compound	symmetry	functional	remark	result	experimental value
Y3S4	C2/m	r2SCAN	-	states at the Fermi level per eV per atom of its element (Y 4d) 0.51; states at the Fermi level per eV per atom of its element (S 3p) 0.044	-
AuLa2O4	Cmce	r2SCAN	-	states at Fermi level with spin-orbit coupling 0.08 per eV per atom	-
AuScBa	P4/nmm	r2SCAN	-	electrons per atom (filled shells, Ba 5p) 6.0; band centre from the Fermi level (filled shells, Ba 5p) -14.13 eV; electrons per atom (filled shells, Sc 3d) 1.9; band centre from the Fermi level (filled shells, Sc 3d) -1.60 eV; electrons per atom (filled shells, Au 5d) 9.6; band centre from the Fermi level (filled shells, Au 5d) -5.02 eV	-
GdO2H2I	P2_1/m	r2SCAN+rVV10	-	quadrupole coupling size (I) 277 MHz; highest NQR line (I) 79.9 MHz	-
BaRhSn4	Cmcm	r2SCAN	-	states at Fermi level with spin-orbit coupling 0.42 per eV per atom	-
In2SbP	Cm	r2SCAN+rVV10	-	elastic constant (C44) 32.4 GPa; elastic constant (C55) 28.2 GPa; elastic constant (C66) 21.3 GPa; elastic constant (C15) 2.6 GPa; elastic constant (C25) 7.2 GPa; elastic constant (C35) -10.5 GPa	-
CoAg2K3F9	P-1	r2SCAN+U	-	volume 15.3 Å³/atom	-
Eu2MgB2O6	C2/m	r2SCAN	-	volume 11.2 Å³/atom	-
C7H6N2O5	Cc	r2SCAN+rVV10	-	volume 9.5 Å³/atom	volume = 10.44 Å³/atom (diffraction)
ScLa2K3S6	C2/m	r2SCAN+rVV10	-	nearest neighbours (Sc–S) 2.66 Å; nearest neighbours (La–S) 2.88 Å; nearest neighbours (K–S) 3.14 Å	-
CrVP2O8	P1	r2SCAN+U	-	electron mass (at 19° from c) 8.7 m_e; electron mass (at 12° from [01−1]) 22 m_e	-
ordered Hf0.5Zr0.5P	P-3m1	r2SCAN	-	colour CIELAB (L*) 77; colour CIELAB (a*) -2; colour CIELAB (b*) 11; colour CIELAB (C*) 11	-
La3ScSe6	Pnnm	r2SCAN+rVV10	-	calculated least direct gap 0.55 eV	-
Nd2NI3	C2/m	r2SCAN+rVV10	4f levels left out	calculated band gap 1.57 eV	-
Ba2Rh2Ir3B4	Fmmm	r2SCAN	-	bulk modulus 174 GPa	-
Ca2ZnAl6	C2/m	r2SCAN	-	width of hyperbolic range 0.00 eV; mean interband ε2 from 800 to 2500 nm 51	-
Ag2HfP2O8	P-3	r2SCAN shifted to the HSE06 gap	-	refractive index at 589 nm (across c) 1.75; refractive index at 589 nm (along c) 1.76	-
Y3C	Immm	r2SCAN+rVV10	-	bulk modulus 59 GPa	-
ordered In0.625Ga0.375	Cmmm	r2SCAN	-	plasma frequency 9.43 eV; rms Fermi velocity 13.7 ×10⁵ m/s; resistivity times mean free path 8.17 ×10⁻¹⁶ Ω m²; lowest plasma frequency 8.89 eV; highest plasma frequency 9.71 eV; resistivity times mean free path along best axis 7.61 ×10⁻¹⁶ Ω m²	-
Mn4LaSr3O12	P-42m	HSE06	-	sizes of the largest moments within atomic spheres (Mn) 2.90 μB	-
CdSrCsBr5	C2/c	r2SCAN+rVV10	-	volume 39.5 Å³/atom	-
Zn2Cu3Ca	P6/mmm	r2SCAN	-	unscreened plasma energy of free electrons 7.00 eV; least unscreened plasma energy over polarisations 5.97 eV; lowest plasmon 11.67 eV; plasmonic quality −ε1/ε2 at 633 nm 2.4; sunlight absorbed by an opaque piece 22 %; daylight through a 10 nm film 48 %	-
AuAg3Sr4	Pmm2	r2SCAN	-	absorption of a small sphere in water (400 to 700 nm) 40 μm²/μm³; absorption of a small sphere in water (700 to 1350 nm) 7.7 μm²/μm³	-
Ca2Zr7O16	R-3	r2SCAN	-	elastic constant (C15) 21.5 GPa	-